compound, space group, case, method, remark, result, experiment
Hf3Sn2S7Se3, P3m1, "P substituting for Se (site 3 of 3), 1 in 9", B3PW91, -, theoretical energy gap between occupied and unoccupied states 0.000 eV, -
AgBS2, -, "(100)-oriented film, around 13 Å in thickness, indices relative to the ordered structure's axes, outermost S exchanged for O", HSE06, -, conduction band minimum below the vacuum level 3.9 eV, -
orthorhombic cadmium tin oxide (CdSn7O8), Amm2, -, HSE06+D3(BJ), -, theoretical maximum gap around the Fermi energy 0.431 eV; theoretical energy gap between occupied and unoccupied states 0.431 eV, -
triclinic Ag4Zn2Sn2S2Te5I, P1, two widely spaced dopants, HSE06, doubtful: it includes the strain energy of another functional's geometry, pair interaction energy E_int (negative values indicate attraction) -0.272 eV, -
trigonal zirconium telluride (Zr5Te6), P-3m1, "substitutional K impurity at the Zr site (site 1 of 4), 1 of 15 replaced", r2SCAN+SOC, doubtful: it includes the strain energy of another functional's geometry, energy of substitution 1.5 eV, -
MgFe2, Fd-3m, "neutral Fe vacancy, 24-atom cell, Mg-rich", PBEsol, -, E_f 1.8 eV, -
orthorhombic titanium niobium silicide (Ti2NbSi6), C222, "substitutional Bi impurity at the Si site (14-fold site), 1 of 24 replaced", PBEsol, -, density of states within about 0.4 eV of the Fermi energy 0.320 states/eV per atom, -
tetragonal Ca-Ag-In compound CaAg3In, I4mm, "(100) surface, 6.2 Å thin film", N12, doubtful: it includes the strain energy of another functional's geometry, E_surf 0.8 J m-2, -
tetragonal Sr-Rh-Ga-Sn compound Sr2Rh4Ga3Sn, P-4m2, "neutral Sn on the Ga site (5-fold site), 30 atoms/cell", HSE06, -, density of states within about 0.4 eV of the Fermi energy 0.364 states/eV per atom, -
zinc telluride (ZnTe), -, "substitutional Hf impurity at the Zn site, x_Hf = 25%", HSE06, "doubtful: the k-mesh, or the interpolation on it, may be too coarse", theoretical maximum gap around the Fermi energy 2.065 eV; total spin magnetic moment of the cell 0.250 Bohr magnetons; maximum local spin moment 0.024 Bohr magnetons, undoped ZnTe (F-43m): band gap = 2.26 eV
tetragonal Zr-Au-Al compound Zr2AuAl2, P4/mbm, "(100) surface, 19.7 Å thin film", HISS+SOC, -, electron work function 3.8 eV, -
orthorhombic titanium selenide (Ti3Se), Cmcm, "(010) surface, 14.1 Å thin film", r2SCAN+D3(BJ)-ATM, -, E_surf 2.4 J m-2, -